TPSS gives Hf2Zr3O10 in R-3m (at 6 GPa) a volume per atom of 10.7 Å3/atom.
PET-OMat-S (machine-learned potential) predicts that YbCrMnBi2 in P3m1 (remark: doubtful: it relaxed to a cell whose proportions differ from the given one's by over 8%) has a volume per atom of 26.5 Å3/atom.
SevenNet-l3i5 (machine-learned potential) predicts that the tin silicide Sn$_7$Si$_9$ in R3m, No. 160 ((0001)-plane biaxial strain: -4.5%) has a volume per atom of 25.3 Å3/atom.
Tersoff (force field) gives GeSi$_7$ in Amm2, No. 38 (uniaxially strained by +0.5% along [001]) a volume per atom of 20.4 Å3/atom.
DFT (LDA) gives the gallium phosphide GaP in P6$_3$/mmc, No. 194 a volume per atom of 16.3 Å3/atom. In the lab, GaP (F-43m) shows a volume of 20.24 Å³/atom (diffraction).
CHGNet 0.3.0 (machine-learned potential) gives the rubidium copper manganese sulfide RbCuMnS$_2$ in I$\bar{4}$m2, No. 119 ((001)-plane biaxial strain: -1.5%) a volume per atom of 21.7 Å3/atom.
DFT (PBEsol) predicts that the Ta-Nb-Ru compound TaNbRu$_2$ in P4/mmm, No. 123 ((100)-plane biaxial strain: -1.5%) has a volume per atom of 15.3 Å3/atom.
rev-vdW-DF2 gives GeBi$_2$Te$_4$ in R3m, No. 160 a volume per atom of 32.6 Å3/atom. When GeBi2Te4 (R-3m) is measured, the volume is 29.61 Å³/atom (diffraction).
DFT (PBE) gives PdZnAl6 in Pmmm (-2% uniaxial strain along [100]) a volume per atom of 15.7 Å3/atom.
GFN1-xTB (tight binding) gives Ga$_7$AlP$_3$As$_5$ in Cm, No. 8 ((001)-plane biaxial strain: -0.8%) a volume per atom of 22.9 Å3/atom.
MACE-MPA-0 (machine-learned potential) predicts that the magnesium copper zinc oxide MgCu$_2$ZnO$_4$ in Pmmm, No. 47 has a volume per atom of 9.7 Å3/atom.
MACE-MPA-0 (machine-learned potential) gives the indium scandium aluminum oxide In$_2$ScAlO$_6$ in P4/mmm, No. 123 a volume per atom of 12.0 Å3/atom.
MACE-MPA-0+D3(BJ) (machine-learned potential) predicts that the barium calcium titanium oxide BaCaTi$_2$O$_6$ in P4/mmm, No. 123 has a volume per atom of 12.2 Å3/atom.
DFT (r2SCAN) predicts that In3GaAs2Sb2 in Cm (-1.2% biaxial strain in the (010) plane) has a volume per atom of 29.8 Å3/atom.
rev-vdW-DF2 predicts that L12 Cu$_3$Pt has a volume per atom of 12.7 Å3/atom.
non-SCC DFTB (tight binding) gives α-quartz SiO$_2$ in P3$_2$21, No. 154 a volume per atom of 12.3 Å3/atom. In experiments on SiO2 (P3221), the volume is 12.58 Å³/atom (diffraction).
DFT (PBE) predicts that In6P5As in Pmm2 has a volume per atom of 26.9 Å3/atom.
GFN1-xTB (tight binding) gives the gallium aluminum phosphide GaAlP$_2$ in P3m1, No. 156 (P = 20 GPa) a volume per atom of 18.3 Å3/atom.
DFT (LDA) predicts that Cd2PF in R-3m (at 2.5 GPa) (remark: doubtful) has a volume per atom of 15.2 Å3/atom.
DFT (PBE) predicts that rhombohedral HfNbO₄ in R3̄m, #166 (uniaxial strain ε = +1.2% along [0001]) has a volume per atom of 10.7 Å3/atom.
DFT (LDA) predicts that Ni3Si in Pm-3m has a volume per atom of 10.1 Å3/atom.
AM05 predicts that HfSiO$_4$ in Cmmm, No. 65 has a volume per atom of 10.2 Å3/atom. When HfSiO4 (I41/amd) is measured, the volume is 10.73 Å³/atom (diffraction).
PBE+D3(BJ) predicts that hexagonal close-packed Zn (uniaxially strained by +2% along [0001]) has a volume per atom of 14.6 Å3/atom. In the lab, unstrained Zn (P63/mmc) shows a volume of 15.21 Å³/atom (diffraction).
DFT (r2SCAN) predicts that the yttrium scandium gallium nitride YSc$_4$GaN$_6$ in Cmmm, No. 65 ((010)-plane biaxial strain: -1.6%) has a volume per atom of 11.5 Å3/atom.
vdW-DF gives AlBP$_2$ in Cmm2, No. 35 a volume per atom of 22.6 Å3/atom.
PET-MAD-S 1.6 (machine-learned potential) predicts that GeSi5N8 in I-4 has a volume per atom of 9.8 Å3/atom.
DFT (LDA) gives L1₁-ordered PtCu a volume per atom of 13.1 Å3/atom.
DFT (PBE) gives cubic perovskite PbSnO3 in Pm-3m a volume per atom of 14.4 Å3/atom. Experimentally, PbSnO3 (Fd-3m) has a volume of 15.39 Å³/atom (diffraction).
DFT (PBE) gives Hg$_4$MgSeTe$_4$ in I$\bar{4}$, No. 82 (uniaxially strained by -0.75% along [110]) a volume per atom of 34.9 Å3/atom.
GFN1-xTB (tight binding) predicts that Pt in Fm-3m (at 8 GPa) has a volume per atom of 16.7 Å3/atom. In experiments on Pt (Fm-3m) at ambient pressure, the volume is 15.08 Å³/atom (diffraction).
PET-OMat-S+D3(BJ) (machine-learned potential) gives 15R-ZnS a volume per atom of 19.5 Å3/atom. Measurements on it find a volume of 19.85 Å³/atom (15-layer polytype, diffraction).
DFT (LDA) predicts that rhombohedral KNbO$_3$ has a volume per atom of 12.4 Å3/atom. In the lab, KNbO3 (P4mm) shows a volume of 12.98 Å³/atom (diffraction).